Calculated properties

[r2SCAN meta-GGA] SrNi2BiSb (P21/m): average volume per atom = 21.6 A^3/atom
[r2SCAN meta-GGA] Cs3NaAu3 (C2/m): average volume per atom = 38.1 A^3/atom
[r2SCAN meta-GGA] Bi7GaV24O72 (C2), no spin: average volume per atom = 14.9 A^3/atom
[r²SCAN+rVV10] Ga2GeO5 (P-1): average volume per atom = 10.4 A^3/atom
[r²SCANh] AgMg2InTe4 (I-42m): average volume per atom = 33.8 A^3/atom
[r²SCAN+rVV10] Ba2Zr6BCl17 (I4/m): average volume per atom = 24.7 A^3/atom [measured: volume = 25.01 Å³/atom (diffraction)]
[HSEsol] Pb7CuSn24Te32 (Cm): average volume per atom = 31.7 A^3/atom
[r2SCAN meta-GGA] Lu2ScNi9 (R3m): average volume per atom = 13.3 A^3/atom
[optB86b-vdW] LiH2SeI (Pmma): average volume per atom = 20.7 A^3/atom
[r2SCAN meta-GGA] ThFeC (P42/mmc): average volume per atom = 17.4 A^3/atom
[r2SCAN meta-GGA] ordered Zr0.875Ti0.125O2 (P1): average volume per atom = 11.3 A^3/atom
[r2SCAN meta-GGA] Mg15MoSi16O48 (Cm): average volume per atom = 8.2 A^3/atom
[HSE06+D3] PbZrS3 (Pnma): average volume per atom = 22.5 A^3/atom [measured: volume = 23.63 Å³/atom (diffraction)]
[r2SCAN meta-GGA] CaNi9Si2 (I41/amd): average volume per atom = 12.0 A^3/atom
[rev-vdW-DF2] CdI2-type HfS2, no spin: average volume per atom = 22.1 A^3/atom
[r²SCAN+rVV10] ZnCr2O4 (Fd-3m): average volume per atom = 10.2 A^3/atom [measured: volume = 10.32 Å³/atom (298 K, diffraction)]
[HSE06 hybrid DFT] orthorhombic Bi2SiO5 (Cmc21): average volume per atom = 14.1 A^3/atom
[r²SCAN+rVV10] Ni6Zn3In (P21/m): average volume per atom = 11.9 A^3/atom
[r2SCAN meta-GGA] D022 TiAl3: average volume per atom = 15.7 A^3/atom
[r²SCANh] Ga16Al16BiAs31 (Fmm2): average volume per atom = 22.9 A^3/atom
[r2SCAN meta-GGA] BaSr2PbF8 (R-3m): average volume per atom = 17.4 A^3/atom
[r2SCAN meta-GGA] Na2Cu4In3 (C2/m): average volume per atom = 17.8 A^3/atom
[HSE06 hybrid DFT] chalcopyrite BeSnAs2: average volume per atom = 22.1 A^3/atom
[r²SCAN+rVV10] ordered CdTe0.75Se0.25 (I-42m): average volume per atom = 32.9 A^3/atom